{"formula": "trigonal AsGa2Sb", "sg": "P3m1", "xc": "DFT (PBEsol)", "C44 [GPa]": 27.85, "Poisson's ratio (Voigt–Reuss–Hill average)": 0.258, "estimated Vickers hardness (empirical correlation) [GPa]": 5.056, "speed of sound (longitudinal, polycrystalline) [km/s]": 4.343, "polycrystalline transverse sound velocity [km/s]": 2.479, "elastic Debye temperature θ_D [K]": 278.3}
{"formula": "trigonal MoN2W", "sg": "P-3m1", "xc": "PET-OMat-S (machine-learned potential)", "C44 [GPa]": 278.8}
{"formula": "trigonal Ga4SSe2Te", "sg": "P3m1", "xc": "PET-MAD-S 1.6+D3(BJ) (machine-learned potential)", "C44 [GPa]": 8.86}
{"formula": "tetragonal AsNb", "sg": "I41md", "case": "keeping the NbP lattice", "experimental value": "unstrained AsNb (Weyl semimetal phase, I41md): Debye temperature 450 K (single crystal, calorimetric, thermal relaxation calorimetry)", "xc": "r2SCAN meta-GGA", "C44 [GPa]": 100.3, "Poisson's ratio (Voigt–Reuss–Hill average)": 0.307, "speed of sound (longitudinal, polycrystalline) [km/s]": 6.815, "polycrystalline transverse sound velocity [km/s]": 3.597, "elastic Debye temperature θ_D [K]": 475.4}
{"formula": "rhombohedral CoFe2Mn", "sg": "R-3m", "xc": "MEAM (force field)", "C44 [GPa]": 43.19, "Poisson's ratio (Voigt–Reuss–Hill average)": 0.362, "speed of sound (longitudinal, polycrystalline) [km/s]": 5.573, "polycrystalline transverse sound velocity [km/s]": 2.590, "elastic Debye temperature θ_D [K]": 381.9}
{"formula": "tetragonal AsO6Pb2V", "sg": "P4/mmm", "xc": "PET-OMat-S (machine-learned potential)", "C44 [GPa]": 77.97}
{"formula": "Mo", "sg": "Im-3m", "experimental value": "C44 110 GPa (bcc), Poisson's ratio 0.3, longitudinal speed of sound 6.47 km/s (bcc, polycrystal), transverse speed of sound 3350 m/s (bcc), Debye temperature 450 K (bcc)", "xc": "DFT (PBE)", "C44 [GPa]": 102.4, "Poisson's ratio (Voigt–Reuss–Hill average)": 0.299, "speed of sound (longitudinal, polycrystalline) [km/s]": 6.451, "polycrystalline transverse sound velocity [km/s]": 3.453, "elastic Debye temperature θ_D [K]": 457.6}
{"formula": "rhombohedral Co3IrSi4", "sg": "R3", "xc": "GFN1-xTB (tight binding)", "C44 [GPa]": 66.47, "Poisson's ratio (Voigt–Reuss–Hill average)": 0.338, "speed of sound (longitudinal, polycrystalline) [km/s]": 5.604, "polycrystalline transverse sound velocity [km/s]": 2.770, "elastic Debye temperature θ_D [K]": 400.3}
{"formula": "cubic AgAlLi2", "sg": "Fm-3m", "xc": "vdW-DF2", "C44 [GPa]": 44.14, "Poisson's ratio (Voigt–Reuss–Hill average)": 0.308}
{"formula": "cubic HfPtSi", "sg": "F-43m", "xc": "DFT (PBEsol)", "C44 [GPa]": 88.86, "Poisson's ratio (Voigt–Reuss–Hill average)": 0.319, "speed of sound (longitudinal, polycrystalline) [km/s]": 4.754, "polycrystalline transverse sound velocity [km/s]": 2.454, "elastic Debye temperature θ_D [K]": 309.6}
{"formula": "trigonal Hg2SeSnTe2", "sg": "P-3m1", "xc": "PET-OMat-S (machine-learned potential)", "C44 [GPa]": 9.11, "Poisson's ratio (Voigt–Reuss–Hill average)": 0.385, "speed of sound (longitudinal, polycrystalline) [km/s]": 2.642, "polycrystalline transverse sound velocity [km/s]": 1.142, "elastic Debye temperature θ_D [K]": 125.5}
{"formula": "rhombohedral Cd3Ga2O6", "sg": "R3m", "xc": "SevenNet-0 (machine-learned potential)", "C44 [GPa]": 19.01}
{"formula": "trigonal C2NbSi", "sg": "P3m1", "xc": "PET-OMat-S (machine-learned potential)", "C44 [GPa]": 25.03}
{"formula": "rhombohedral Au3FeZr2", "sg": "R-3m", "xc": "EAM (force field)", "C44 [GPa]": 35.45, "Poisson's ratio (Voigt–Reuss–Hill average)": 0.388, "speed of sound (longitudinal, polycrystalline) [km/s]": 4.224, "polycrystalline transverse sound velocity [km/s]": 1.810, "elastic Debye temperature θ_D [K]": 231.9}
{"formula": "fcc Ti", "experimental value": "Ti (P63/mmc): Poisson's ratio 0.34 (>99% purity), longitudinal speed of sound 6.07 km/s (polycrystal, 295 K), transverse speed of sound 3.1 km/s; Ti (phase not stated): Debye temperature 420 K (calorimetric, from low-temperature heat capacity)", "xc": "DFT-LDA", "C44 [GPa]": 61.64, "Poisson's ratio (Voigt–Reuss–Hill average)": 0.381, "speed of sound (longitudinal, polycrystalline) [km/s]": 5.823, "polycrystalline transverse sound velocity [km/s]": 2.554, "elastic Debye temperature θ_D [K]": 339.5}
{"formula": "BiPSTe2", "sg": "R3m", "xc": "PBE+D3(BJ)", "C44 [GPa]": 32.06, "Poisson's ratio (Voigt–Reuss–Hill average)": 0.253, "speed of sound (longitudinal, polycrystalline) [km/s]": 3.354, "polycrystalline transverse sound velocity [km/s]": 1.928, "elastic Debye temperature θ_D [K]": 215.1}
{"formula": "CuAu-ordered AsGa2P", "xc": "SevenNet-0 (machine-learned potential)", "C44 [GPa]": 35.02, "Poisson's ratio (Voigt–Reuss–Hill average)": 0.309, "estimated Vickers hardness (empirical correlation) [GPa]": 4.488, "speed of sound (longitudinal, polycrystalline) [km/s]": 4.839, "polycrystalline transverse sound velocity [km/s]": 2.542, "elastic Debye temperature θ_D [K]": 301.4}
{"formula": "trigonal AuIn2Pd2", "sg": "P3m1", "xc": "PET-OMat-S (machine-learned potential)", "C44 [GPa]": 14.85}
{"formula": "cubic MgO6ReSr2", "sg": "Fm-3m", "xc": "r2SCAN meta-GGA", "C44 [GPa]": 82.20, "maximum local spin moment [μB]": 0.464}
{"formula": "InGa3S4", "sg": "P3m1", "xc": "PET-OMat-S+D3(BJ) (machine-learned potential)", "C44 [GPa]": 10.76, "Poisson's ratio (Voigt–Reuss–Hill average)": 0.240}
{"formula": "tetragonal CuKLi2O2", "sg": "I4mm", "xc": "MACE-MPA-0 (machine-learned potential)", "C44 [GPa]": 7.57, "Poisson's ratio (Voigt–Reuss–Hill average)": 0.337, "speed of sound (longitudinal, polycrystalline) [km/s]": 4.751, "polycrystalline transverse sound velocity [km/s]": 2.354, "elastic Debye temperature θ_D [K]": 329.8}
{"formula": "Ga3InSb4", "sg": "R3m", "xc": "PET-OMat-S (machine-learned potential)", "C44 [GPa]": 21.19}
{"formula": "SnSi4Ge5", "sg": "I-4", "xc": "PET-OMat-S (machine-learned potential)", "C44 [GPa]": 56.74, "Poisson's ratio (Voigt–Reuss–Hill average)": 0.213, "estimated Vickers hardness (empirical correlation) [GPa]": 6.993, "speed of sound (longitudinal, polycrystalline) [km/s]": 5.473, "polycrystalline transverse sound velocity [km/s]": 3.304, "elastic Debye temperature θ_D [K]": 381.0}
{"formula": "rhombohedral GaO3Sc", "sg": "R3c", "xc": "MACE-MPA-0 (machine-learned potential)", "C44 [GPa]": 70.53, "Poisson's ratio (Voigt–Reuss–Hill average)": 0.306, "speed of sound (longitudinal, polycrystalline) [km/s]": 7.383, "polycrystalline transverse sound velocity [km/s]": 3.904, "elastic Debye temperature θ_D [K]": 585.0}
{"formula": "tetragonal InN2Sc", "sg": "P4/mmm", "xc": "PET-OMat-S (machine-learned potential)", "C44 [GPa]": 121.2}
{"formula": "AuIn2", "sg": "Fm-3m", "experimental value": "Debye temperature 187 K", "xc": "r²SCAN+D4", "C44 [GPa]": 26.27, "Poisson's ratio (Voigt–Reuss–Hill average)": 0.357, "speed of sound (longitudinal, polycrystalline) [km/s]": 3.198, "polycrystalline transverse sound velocity [km/s]": 1.507, "elastic Debye temperature θ_D [K]": 176.5}
{"formula": "tetragonal Ba2NbO6Zr", "sg": "P4/mmm", "xc": "SevenNet-l3i5 (machine-learned potential)", "C44 [GPa]": 63.60, "Poisson's ratio (Voigt–Reuss–Hill average)": 0.283, "speed of sound (longitudinal, polycrystalline) [km/s]": 6.385, "polycrystalline transverse sound velocity [km/s]": 3.512, "elastic Debye temperature θ_D [K]": 473.7}
{"formula": "trigonal HgMgO3Zn", "sg": "P3m1", "xc": "r2SCAN meta-GGA", "C44 [GPa]": 14.27}
{"formula": "trigonal AlCu4Ga3O8", "sg": "P-3m1", "xc": "SevenNet-l3i5 (machine-learned potential)", "C44 [GPa]": 30.73, "Poisson's ratio (Voigt–Reuss–Hill average)": 0.334, "speed of sound (longitudinal, polycrystalline) [km/s]": 6.378, "polycrystalline transverse sound velocity [km/s]": 3.185, "elastic Debye temperature θ_D [K]": 477.6}
{"formula": "tetragonal FeNb2Ru", "sg": "P4/mmm", "xc": "MACE-MPA-0 (machine-learned potential)", "C44 [GPa]": 53.60, "Poisson's ratio (Voigt–Reuss–Hill average)": 0.401, "speed of sound (longitudinal, polycrystalline) [km/s]": 5.276, "polycrystalline transverse sound velocity [km/s]": 2.141, "elastic Debye temperature θ_D [K]": 290.5}
{"formula": "trigonal AlAsPTl", "sg": "P3m1", "xc": "PBE+D3", "C44 [GPa]": 23.26, "Poisson's ratio (Voigt–Reuss–Hill average)": 0.288, "speed of sound (longitudinal, polycrystalline) [km/s]": 4.188, "polycrystalline transverse sound velocity [km/s]": 2.285, "elastic Debye temperature θ_D [K]": 258.1}
{"formula": "rhombohedral Ge2SSe", "sg": "R-3m", "xc": "DFT (PBE)", "C44 [GPa]": 63.33, "Poisson's ratio (Voigt–Reuss–Hill average)": 0.198, "speed of sound (longitudinal, polycrystalline) [km/s]": 4.976, "polycrystalline transverse sound velocity [km/s]": 3.055, "elastic Debye temperature θ_D [K]": 362.6}